{"compound": "tetragonal Cd₃SnTe₄", "space_group": "I4̄2m", "system": "on the lattice of Zn3SnTe4", "method": "B1WC", "calculated band-gap energy [eV]": 1.04}
{"compound": "tetragonal WIr₂Ni", "space_group": "P4/mmm", "method": "r2SCAN", "calculated band-gap energy [eV]": 0.00}
{"compound": "zinc blende MgTe", "method": "WC", "calculated band-gap energy [eV]": 2.35, "observed": "band gap 3.6 eV"}
{"compound": "monoclinic NaIn₂GaI₄", "space_group": "P2/m", "method": "GW (G0W0 from r2SCAN)", "calculated band-gap energy [eV]": 2.41}
{"compound": "monoclinic MnC₂N₂SeS", "space_group": "Cm", "method": "GW (G0W0 from HSE06)", "remark": "not the ground state", "calculated band-gap energy [eV]": 4.48}
{"compound": "tetragonal BaRuIrAs₂", "space_group": "I4̄m2", "method": "HSE06", "calculated band-gap energy [eV]": 0.00}
{"compound": "triclinic NbS₂F₂", "space_group": "P1̄", "system": "at 1 GPa", "method": "DD-RSH-CAM", "calculated band-gap energy [eV]": 3.46}
{"compound": "monoclinic Ca₂BiSbO₆", "space_group": "C2/m", "method": "HSE06", "calculated band-gap energy [eV]": 3.45}
{"compound": "tetragonal PdAuAgIn", "space_group": "I4̄m2", "system": "-1.2% biaxial strain in the (100) plane", "method": "HSE06", "calculated band-gap energy [eV]": 0.00}
{"compound": "cubic BaCa₂Mg", "space_group": "Fm3̄m", "method": "HSE06", "calculated band-gap energy [eV]": 0.00}
{"compound": "tetragonal Bi₂O₂Se", "space_group": "I4/mmm", "system": "at 7.5 GPa", "method": "PBE0", "calculated band-gap energy [eV]": 1.90}
{"compound": "Sn7C", "space_group": "Pm", "system": "+5.4% shear strain between [001] and [010]", "method": "HSE06", "calculated band-gap energy [eV]": 0.00}
{"compound": "triclinic ScIn₂AuO₆", "space_group": "P1̄", "method": "r2SCAN0+SOC", "calculated band-gap energy [eV]": 4.55}
{"compound": "cubic Rb₂LiIrO₆", "space_group": "Fm3̄m", "method": "HSE06", "calculated band-gap energy [eV]": 1.22}
{"compound": "trigonal GaAlSeS", "space_group": "P3m1", "system": "-3% biaxial strain in the (0001) plane, other dimensions held", "method": "GW (G0W0 from r2SCAN)", "calculated band-gap energy [eV]": 2.37}
{"compound": "H", "space_group": "P63/mmc", "system": "at 1 GPa", "method": "HSE06+D3", "remark": "doubtful: two programs disagree under rVV10", "calculated band-gap energy [eV]": 9.13, "observed": "H2 (solid, P63/mmc) at ambient pressure: optical gap 11.1 eV (solid hydrogen, absorption edge, approximate)"}
{"compound": "hexagonal Ga₄Se₃S", "space_group": "P6₃mc", "system": "+1.2% biaxial strain in the (0001) plane", "method": "LDA", "calculated band-gap energy [eV]": 0.61}
{"compound": "tetragonal InGa₂AlSb₄", "space_group": "P4̄2m", "system": "+2% biaxial strain in the (001) plane, other dimensions held", "method": "r2SCAN+rVV10", "calculated band-gap energy [eV]": 0.20}
{"compound": "cubic CrGe", "space_group": "P2₁3", "system": "+0.5% biaxial strain in the (001) plane", "method": "rev-vdW-DF2+SOC", "calculated band-gap energy [eV]": 0.00}
{"compound": "hexagonal ZrVC₂", "space_group": "P6₃/mmc", "method": "BLYP", "calculated band-gap energy [eV]": 0.00}
{"compound": "cubic Ba₆HfO₈", "space_group": "Fm3̄m", "method": "HSE06", "calculated band-gap energy [eV]": 3.81}
{"compound": "rhombohedral Mg₄ZnS₅", "space_group": "R3m", "system": "on the lattice of Mg4ZnSe5", "method": "LDA", "calculated band-gap energy [eV]": 1.87}
{"compound": "rhombohedral MgAl₂B₆", "space_group": "R3̄m", "method": "HSE06", "calculated band-gap energy [eV]": 0.00}
{"compound": "scheelite-type ScVO4", "space_group": "I41/a", "system": "+0.75% biaxial strain in the (001) plane", "method": "evGW0@r2SCAN", "calculated band-gap energy [eV]": 4.55, "observed": "unstrained ScVO4 (I41/amd): optical gap 3.49 eV (77 K, lowest band of the luminescence excitation spectrum)"}